formula  symmetry  case  theory  result  lab value
Cd5Se4Te  I-4  (100) facet, slab thickness = 4.9 Å  HSE03  calculated band gap 2.08 eV  CdSe0.8Te0.2 (alloy, P63mc): band gap = 1.56 eV (film, optical absorption)
Ru4CuAl5  P4/m  (110) facet, slab thickness = 9.3 Å  HSE06 hybrid DFT  work function 4.38 eV  -
AuSn5P4  I4/mmm  (001) surface, 13.8 Å film  PET-OMat-S (machine-learned potential)  surface energy 0.23 J/m²  -
La2CuSn6  Amm2  (010) surface, 8.9 Å film  GGA-PBEsol  surface energy 0.86 J/m²  -